DFT results

When SnRhCuSe4 (Imma) is calculated with r2SCAN, the lattice constant a is 7.562 Å, the lattice constant b is 7.583 Å and the lattice constant c is 10.63 Å.

When a V_Se^0 center (site 2 of 2) in AlLiSe2 (Pna21) (32-atom host supercell) is calculated with LDA, the calculated widest gap near the Fermi level is 2.517 eV and the calculated gap between filled and empty levels is 2.517 eV. In experiments on undoped AlLiSe2 (Pna21), the band gap is 3.6 eV (powder, optical band gap).

When Zn substituting for Al (next to 6 Al, 2 Cu and 4 Mo) in Mo4NiCuAl10 (Pmmm) (1 in 20) is calculated with SevenNet-0 (machine-learned potential), the substitution energy is 0.48 eV.

We ran optPBE-vdW on a neutral Ga interstitial in La2PtZn3Ga4 (P-4m2) (30-atom cell, from the pure elements) (remark: doubtful: it includes the strain energy of another functional's geometry) and found that its formation energy is 2.02 eV.

When a (110)-oriented AgYMg2 surface (F-43m) (slab thickness = 5.0 Å) is calculated with PBEsol, the density of states within about 0.2 eV of the Fermi level is 0.872 states/eV per atom.

When a (0001) film of Ru2Co5 (about 14 Å thick ({111} on the underlying cubic axes)) is calculated with HISS (remark: doubtful), the work function is 5.82 eV.

We ran r2SCAN+D3(BJ) on an isolated sheet of TaHf2Te6 (C2/m) (1-layer slab) and found that its cleavage energy is 0.35 J/m².

When ZnCdGe2As4 (I-4) is calculated with PET-MAD-S 1.6+D3(BJ) (machine-learned potential), the shear modulus (Hill average) is 32.47 GPa, the Young's modulus (Hill average) is 83.55 GPa, the elastic constant C11 is 94.69 GPa, the elastic constant C12 is 51.46 GPa, the elastic constant C13 is 51.23 GPa and the elastic constant C33 is 90.26 GPa.

We ran PBEsol on Ru3Co2RhAl6 (Cmmm) (remark: doubtful: it relaxed to a cell whose proportions differ from the given one's by over 8%) and found that its longitudinal speed of sound in a polycrystal is 6.951 km/s, its transverse speed of sound in a polycrystal is 3.956 km/s and its elastic Debye temperature is 562.6 K.

We ran PET-OMat-S (machine-learned potential) on the (010) surface of LaYIrGa (Amm2) (8.3 Å film) and found that its surface energy is 0.73 J/m².

When a (110)-oriented RuPu surface (Pm-3m) (slab thickness = 7.0 Å) is calculated with LDA (remark: doubtful), the density of states within about 0.2 eV of the Fermi level is 3.129 states/eV per atom, the spin polarisation near the Fermi level is 72.81 % and the largest spin moment on one atom is 4.803 μB.

We ran r2SCAN+D4 on a V_Au^0 center (14-fold site) in Cu4Au8Ba (C2/m) (26-atom host supercell) and found that its density of states within about 0.4 eV of the Fermi level is 0.248 states/eV per atom.

When the (110) surface of PdNiCu (I4mm) (3.7 Å film) is calculated with HSE06 (remark: doubtful: the cells may be in different spin or electronic states, so their differences needn't come from the stated change), the density of states within about 0.2 eV of the Fermi level is 0.395 states/eV per atom, the spin polarisation near the Fermi level is -21.04 % and the largest spin moment on one atom is 1.141 μB.

When the (010) surface of AuCu5 (Cmmm) (11.0 Å film) is calculated with mBEEF (remark: doubtful), the density of states within about 0.2 eV of the Fermi level is 0.270 states/eV per atom.

When Ca2Ru3O8 (C2/m) is calculated with MACE-MPA-0 (machine-learned potential) (remark: without LO-TO splitting), the highest zone-center phonon frequency is 625 cm⁻¹.

We ran r2SCAN+SOC on a Ti_Sc center in Al8NiSc2 (P4/mmm) (1 out of 8) and found that its substitution energy is 0.40 eV.

When a neutral Si vacancy (site 1 of 3) in Ca2TaPt3Si4 (P-4m2) (40-atom cell, from the pure elements) is calculated with TM (remark: doubtful: it includes the strain energy of another functional's geometry), the formation energy is 1.66 eV.

When Al3As2Sb (P63mc) is calculated with HSE06, the lattice constant a is 4.121 Å, the lattice constant c is 20.38 Å, the density is 3.906 g/cm³, the mean distance to the nearest neighbour is 2.498 Å and the shortest distance between two atoms is 2.470 Å.

When HgMnCa4O6 (C2/m) is calculated with LDA, the formation energy is -2.67 eV per atom.

We ran r2SCAN+rVV10 on IrLi2Cl6 (R-3) and found that its volume is 20.5 Å³ per atom.

When Ce4Te3SeF4 (I4mm) is calculated with SevenNet-0 (machine-learned potential), the formation energy is -2.56 eV per atom.

We ran PBEsol on Co4Ru2WTa (P4mm) and found that its volume is 12.3 Å³ per atom.

We ran r2SCAN on La substituting for Ba (6-fold site) in Ba4HfO6 (R-3c) (1 in 16) (remark: doubtful) and found that its net spin moment of the cell is 0.001 μB and its largest spin moment on one atom is 0.000 μB.

When a Ge_Cu^0 center (4-fold site) in GaCu3Y2Ge4 (P-4m2) (pure-element reservoirs, 30-atom supercell) is calculated with HSE06 (remark: doubtful: it includes the strain energy of another functional's geometry), the formation energy is 2.40 eV.

When a Cu_As^0 center in Cu3KRb2As2 (R-3m) (32-atom host supercell) is calculated with HSE06, the calculated widest gap near the Fermi level is 1.138 eV and the calculated gap between filled and empty levels is 1.138 eV.

When a (11-20)-oriented NiCo2Rh surface (P3m1) (slab thickness = 5.1 Å) is calculated with r2SCAN (remark: doubtful: it includes the strain energy of another functional's geometry), the surface energy is 2.37 J/m².

When InNi3Sc4 (C2/m) is calculated with HSEsol+SOC, the density of states within about 0.4 eV of the Fermi level is 0.461 states/eV per atom.

When AlNiTh (P-62m) is calculated with rVV10, the density of states within about 0.2 eV of the Fermi level is 0.500 states/eV per atom.

We ran r2SCAN on Ga3IrZr2 (R-3m) and found that its density of states within about 0.4 eV of the Fermi level is 0.590 states/eV per atom.

We ran TM on Fe5Cr3Mn3Si5 (R3m) (remark: doubtful) and found that its volume is 10.9 Å³ per atom.

We ran PBEsol+D3 on PbCdP2 (I-42d) and found that its volume is 25.7 Å³ per atom.

We ran HSE06 on Al4AgAu3La2 (P-4m2) and found that its calculated band gap is 0.00 eV.